Simulation summary

Calculations on the iron nickel germanide Fe3NiGe4 (R3, #146) with r2SCAN yield a density of 8.30 g cm⁻³, a signed distance to the hull of all other phases (positive above) of 154 meV/atom, an atomisation energy per atom of 4.22 eV/atom and an electronic DOS g(EF) of 0.21 per eV per atom.

With r2SCAN, we obtain for the yttrium silicide YSi5 (P-4m2, #115) a magnetic moment of 0.0 μB per atom.

As measured, BaFe4O7 (P63/m) has a volume of 13.27 Å³/atom (diffraction). Calculations on BaFe4O7 (P-31c) with r²SCAN+U yield a cell volume per atom of 13 Å3/atom.

Calculations on intermetallic HfTiWAu (P4/nmm, #129) with r2SCAN yield an incompressibility of 179 GPa.

With r2SCAN, we obtain for the aluminum tin fluoride AlSnF7 (C2221, #20) a cell volume per atom of 13 Å3/atom.

Calculations on BaGeO2(SO4) (P-1, #2) with r2SCAN yield a density of 4.30 g cm⁻³, a signed distance to the hull of all other phases (positive above) of 62 meV/atom and an atomisation energy per atom of 5.06 eV/atom.

With r2SCAN, we obtain for intermetallic VCu (Cmmm, #65) a formation energy from the elements of 0.0 eV/atom.

Calculations on K4InTi4SbTe8 (P3m1, #156) (double counting: fixed, kelvin: 600) with PBEsol+DMFT at 600 K with a fixed double counting yield a magnetic-ion contribution to the states at the poorer edge of the DMFT gap (0 if there is no gap or a wide band sets it) of 0.00 %.

With r2SCAN, we obtain for the calcium palladium carbide CaPd5C3 (P3, #143) a density of 7.97 g cm⁻³, a signed distance to the hull of all other phases (positive above) of 67 meV/atom, an atomisation energy per atom of 5.23 eV/atom and an electronic DOS g(EF) of 0.76 per eV per atom.

Calculations on Zr3NS4O17F5 (P1, #1) with r2SCAN yield a formation energy from the elements of -2.2 eV/atom.

Calculations on Se4O4 (I4, #79) with r²SCAN+rVV10 yield a formation energy from the elements of -0.2 eV/atom.

Calculations on barium zirconium borate (P21/m, #11) with HSE06 yield a computed VBM–CBM gap of 5.1 eV.

With r²SCAN+rVV10, we obtain for Au6AlP3 (P21/c) a formation energy from the elements of -0.1 eV/atom.

With r²SCAN+rVV10, we obtain for the nickel platinum sulfide NiPtS2 (Pm, #6) a highest magnetic moment on any atom of 1.20 Bohr magnetons, a saturation magnetisation μ_0M_s of 0.01 T and an absolute value of the spin polarization at EF of 20 %.

Calculations on the potassium ruthenium oxide K2RuO2 (P-42m, #111) with HSE06 yield a computed smallest direct gap of 3.19 eV.

With the RPA on a second structure type (on r²SCAN's orbitals), we obtain for zinc-blende lithium iodide (F-43m, #216) (type: rock salt) a RPA total energy of the NaCl-type polymorph relative to this structure of 11 meV/atom.

With AFQMC on cohesion (with the RPA's size correction), we obtain for the zirconium tin oxide ZrSnO4 (Cmmm, #65) an auxiliary-field QMC cohesive energy E_coh of 6.26 eV/atom and a fraction of the cohesive energy due to electron correlation of 37 %.

Calculations on hexagonal lithium iodate with r2SCAN yield a computed smallest direct gap of 4.38 eV.

Calculations on Cu2O2(SeO4) (P42/mcm) with r²SCAN+rVV10 yield a formation energy from the elements of -0.5 eV/atom.

Calculations on the barium calcium ruthenium antimonide Ba2CaRuSb3 (Cmce, #64) with r2SCAN yield a highest magnetic moment on any atom of 0.90 Bohr magnetons, a saturation magnetisation μ_0M_s of 0.00 T and an energy gain of the FM state over the most stable alternative spin configuration of -24 meV per magnetic atom.

Calculations on a (11-20) slab of manganese carbodiimide (R-3m, #166) with r2SCAN yield a surface energy σ of 0.6 J/m2.

Calculations on V2MoO7 (P21) with r²SCAN+U+rVV10 (remark: the magnetic order is undecided) yield a magnetic moment of 0.1 μB per atom.

Calculations on Mg3O2(SeO3) (Pnma, #62) with r²SCAN+rVV10 yield a cell volume per atom of 11 Å3/atom.

Calculations on BaSrZr2O6 (Cmmm) with HSE06 yield a magnetic moment of 0.0 μB per atom.

With r²SCAN+rVV10, we obtain for the lutetium aluminum oxide LuAl3O6 (P21/c, #14) a density of 6.20 g cm⁻³, a signed distance to the hull of all other phases (positive above) of 31 meV/atom and an atomisation energy per atom of 6.79 eV/atom.

With r²SCAN+rVV10, we obtain for the scandium vanadium telluride Sc2VTe5 (P-3m1, #164) a highest magnetic moment on any atom of 1.91 Bohr magnetons, a saturation magnetisation μ_0M_s of 0.00 T, an absolute value of the spin polarization at EF of 0.00 % and an energy gain of the FM state over the most stable alternative spin configuration of -6 meV per magnetic atom.

With HSE06, we obtain for FeCN3H6S2 (P21/c, #14) a computed VBM–CBM gap of 2.8 eV.

With r2SCAN, we obtain for the zinc tungsten nitride ZnWN2 (P63mc, #186) a cell volume per atom of 10 Å3/atom.

With r2SCAN, we obtain for the magnesium tantalum nitride Mg3Ta2N4 (P21/m, #11) a cell volume per atom of 12 Å3/atom.

With r²SCAN+rVV10, we obtain for ZrSiSe4 (C2/m, #12) a cell volume per atom of 26 Å3/atom.

Calculations on intermetallic TiCo2Be (Fm-3m, #225) with PBEsol yield a modulus of elasticity in shear of 113 GPa and a modulus of elasticity in tension of 288 GPa.

Calculations on intermetallic CoNi3Be4 (Cmmm, #65) with r2SCAN yield a density of 6.56 g cm⁻³, a signed distance to the hull of all other phases (positive above) of -4 meV/atom, an atomisation energy per atom of 4.66 eV/atom and an electronic DOS g(EF) of 0.16 per eV per atom.